1. zirconium disilicide [Fddd, #70]: PBEsol ρ 5.036 g cm⁻³, average nearest-neighbor distance 2.643 Å, unit-cell edge length a 5.066 Å, cell parameter along the b axis 8.604 Å, c-axis lattice parameter 8.920 Å, mean bond length between the Zr site and its 10 nearest neighbours 2.814 Å; vs measured: ZrSi2 (phase not stated): density = 4.88 g/cm³ (orthorhombic)
2. VZr2N3 [I4/mmm, #139]: PBEsol (remark: not the ground state) ρ 6.967 g cm⁻³, average nearest-neighbor distance 2.149 Å, unit-cell edge length a 3.141 Å, c-axis lattice parameter 13.31 Å, mean bond length between the V site and its 6 nearest neighbours 2.210 Å
3. rock-salt HfB [Fm-3m]: PBEsol ρ 11.40 g cm⁻³, average nearest-neighbor distance 2.398 Å, unit-cell edge length a 4.795 Å, mean bond length between the B site and its 6 nearest neighbours 2.398 Å; vs measured: density = 12.8 g/cm³ (cubic, theoretical density), a = 4.62 Å (NaCl type)
4. antifluorite Rb2S [Fm-3m], +1.2% biaxial strain in the (110) plane: PBEsol ρ 2.955 g cm⁻³, average nearest-neighbor distance 3.318 Å, min. Rb–1NN distance 3.318 Å, distance from rubidium to the furthest atom in its first coordination sphere 3.350 Å, (110) out-of-plane strain -1.076 %; vs measured: unstrained Rb2S (Fm-3m): density = 2.912 g/cm³ (given as specific gravity)
5. Ag3Cu3Sn2 [P-6m2, #187]: PBEsol ρ 9.667 g cm⁻³, average nearest-neighbor distance 2.769 Å, unit-cell edge length a 5.781 Å, c-axis lattice parameter 4.462 Å, mean bond length between the Ag site and its 12 nearest neighbours 2.833 Å
6. B2 IrGa: PBEsol ρ 15.77 g cm⁻³, average nearest-neighbor distance 2.616 Å, unit-cell edge length a 3.021 Å, mean bond length between the Ir site and its 8 nearest neighbours 2.616 Å; vs measured: a = 3.004 Å (diffraction)
7. ordered K0.25Li0.75 [Fm-3m, #225]: PBEsol ρ 0.781 g cm⁻³, average nearest-neighbor distance 3.458 Å, unit-cell edge length a 7.987 Å, mean bond length at the K site for 8-fold coordination 3.458 Å, mean bond length at the Li site for 8-fold coordination 3.458 Å
8. Al4SbAs3 [P-43m]: PBEsol ρ 3.860 g cm⁻³, average nearest-neighbor distance 2.499 Å, unit-cell edge length a 5.804 Å, mean bond length at the As site for 4-fold coordination 2.484 Å, mean bond length at the Sb site for 4-fold coordination 2.607 Å
9. Cu2RhPt [P4mm, #99]: PBEsol ρ 13.70 g cm⁻³, average nearest-neighbor distance 2.547 Å, unit-cell edge length a 2.693 Å, c-axis lattice parameter 7.100 Å, mean bond length between the Cu site and its 12 nearest neighbours 2.596 Å
10. KYTe2 [R-3m, #166]: PBEsol ρ 4.634 g cm⁻³, average nearest-neighbor distance 3.170 Å, unit-cell edge length a 4.421 Å, c-axis lattice parameter 24.34 Å, mean bond length between the Y site and its 6 nearest neighbours 3.070 Å
11. Nb6InSn [Pm-3, #200]: r2SCAN ρ 8.802 g cm⁻³, average nearest-neighbor distance 2.704 Å, unit-cell edge length a 5.304 Å, mean bond length at the Sn site for 12-fold coordination 2.957 Å, mean bond length at the In site for 12-fold coordination 2.973 Å
12. NaPd [Fd-3m]: PBEsol ρ 6.149 g cm⁻³, average nearest-neighbor distance 2.831 Å, unit-cell edge length a 6.539 Å, mean bond length between the Pd site and its 8 nearest neighbours 2.831 Å